Computed values

When WNi (space group Cmcm, #63) is calculated with r²SCAN (remark: without LO-TO splitting), the highest zone-center phonon is 317 cm⁻¹.

When KSeO2H (space group P21/m) (on the lattice of KSeO2F) is calculated with HSE06 (remark: without LO-TO splitting), the highest zone-center phonon is 2043 cm⁻¹.

When AgAlS2 (space group Pna21) (at 4 GPa) is calculated with r²SCAN+D4 (remark: without LO-TO splitting), the highest zone-center phonon is 495 cm⁻¹.

When RbBiTe2 (space group R-3m, #166) is calculated with vdW-DF2 (remark: without LO-TO splitting), the highest zone-center phonon is 110 cm⁻¹.

We ran r²SCAN on ZrCo3Si2 (space group P6/mmm) (remark: without LO-TO splitting) and found that its highest zone-center phonon is 493 cm⁻¹.

We ran PET-MAD-S 1.6 (machine-learned potential) on Hg2Be3S2Te3 (space group Imm2, #44) (remark: without LO-TO splitting) and found that its highest zone-center phonon is 514 cm⁻¹.

We ran PET-OMat-S (machine-learned potential) on MoCo2 (space group Immm) (+3% biaxial strain in the (001) plane, other dimensions held) (remark: without LO-TO splitting) and found that its highest zone-center phonon is 203 cm⁻¹.

When CdBe2S2Se (space group Imm2, #44) is calculated with r²SCAN+D4 (remark: without LO-TO splitting), the highest zone-center phonon is 566 cm⁻¹.

When MgHfPtZn (space group F-43m, #216) (external pressure of 10 GPa) is calculated with PBEsol (remark: without LO-TO splitting), the highest zone-center phonon is 303 cm⁻¹.

We ran r²SCAN on BaYAgTe3 (space group Cmcm, #63) (remark: without LO-TO splitting) and found that its highest zone-center phonon is 160 cm⁻¹.

We ran r²SCAN on CaIn2SnO6 (space group R3, #146) (external pressure of 12 GPa) (remark: without LO-TO splitting) and found that its highest zone-center phonon is 677 cm⁻¹.

We ran r²SCAN on ScInN2 (space group R3m, #160) (remark: without LO-TO splitting) and found that its highest zone-center phonon is 595 cm⁻¹.

We ran r²SCAN on monoclinic HfO2 (space group P2_1/c, #14) (+4.5% [100]/[010] shear strain) (remark: without LO-TO splitting) and found that its highest zone-center phonon is 783 cm⁻¹. Experiment gives unstrained HfO2 (P21/c) a highest zone-centre phonon of 773 cm⁻¹ (Raman scattering).

We ran r²SCAN on AuAlS2 (space group R-3m, #166) (remark: without LO-TO splitting) and found that its highest zone-center phonon is 469 cm⁻¹.

We ran LDA on RhAlCl6 (space group C2, #5) (remark: without LO-TO splitting) and found that its highest zone-center phonon is 396 cm⁻¹.

When WSi (space group P4/nmm, #129) is calculated with PBEsol (remark: without LO-TO splitting), the highest zone-center phonon is 385 cm⁻¹.

We ran PBEsol on CaHg2ZnS4 (space group P3m1) (remark: without LO-TO splitting) and found that its highest zone-center phonon is 326 cm⁻¹.

We ran MACE-MPA-0 (machine-learned potential) on Mg2ScPd3 (space group P4/mmm, #123) (remark: without LO-TO splitting) and found that its highest zone-center phonon is 278 cm⁻¹.

We ran vdW-DF2 on SnSc4Se7 (space group P-3m1, #164) (remark: without LO-TO splitting) and found that its highest zone-center phonon is 258 cm⁻¹.

When Ga2AlSb3 (space group P3m1) is calculated with PBEsol (remark: without LO-TO splitting), the highest zone-center phonon is 324 cm⁻¹.

We ran PBEsol on MgYIr2In2 (space group P-3m1, #164) (remark: without LO-TO splitting) and found that its highest zone-center phonon is 268 cm⁻¹.

We ran PET-MAD-S 1.6 (machine-learned potential) on ScPdSi (space group P6_3/mmc, #194) (remark: without LO-TO splitting) and found that its highest zone-center phonon is 351 cm⁻¹.

We ran PBEsol on MgZn2S3 (space group I-4m2) (at 3 GPa) (remark: without LO-TO splitting) and found that its highest zone-center phonon is 406 cm⁻¹.

When Cu2Al3 (space group P-3m1, #164) (+2% axial strain in the [11-20] direction) is calculated with r²SCAN (remark: without LO-TO splitting), the highest zone-center phonon is 360 cm⁻¹.

We ran HISS on Rb3LuCl6 (space group R-3, #148) (remark: without LO-TO splitting) and found that its highest zone-center phonon is 272 cm⁻¹.

We ran PBEsol on TiNb (space group Fd-3m, #227) (remark: without LO-TO splitting) and found that its highest zone-center phonon is 231 cm⁻¹.

When HfTiN2S (space group I4mm, #107) ((001) in-plane biaxial strain of +1%, no out-of-plane cell relaxation) is calculated with LC-ωPBE+SOC (remark: without LO-TO splitting), the highest zone-center phonon is 690 cm⁻¹.

When CaAgCuSi2 (space group I-4m2, #119) (external pressure of 3 GPa) is calculated with PBEsol (remark: without LO-TO splitting), the highest zone-center phonon is 462 cm⁻¹.

We ran r²SCAN on Cu2CdGeSe3Te (space group Cm) (-1% uniaxial strain along [010]) (remark: without LO-TO splitting) and found that its highest zone-center phonon is 255 cm⁻¹.

When Sr2NbO4 (space group I4/mmm, #139) (+1% axial strain in the [110] direction) is calculated with MACE-MPA-0 (machine-learned potential) (remark: without LO-TO splitting), the highest zone-center phonon is 551 cm⁻¹.

When MgSO4 (space group I4_1/amd, #141) is calculated with r²SCAN (remark: without LO-TO splitting), the highest zone-center phonon is 1147 cm⁻¹. Measurements on MgSO4 (Pnma) find a highest zone-centre phonon of 1256 cm⁻¹ (powder, Raman spectroscopy).

We ran r²SCAN on Zn5S2SeTe2 (space group Cm) (+2% biaxial strain in the (001) plane, other dimensions held) (remark: without LO-TO splitting) and found that its highest zone-center phonon is 294 cm⁻¹.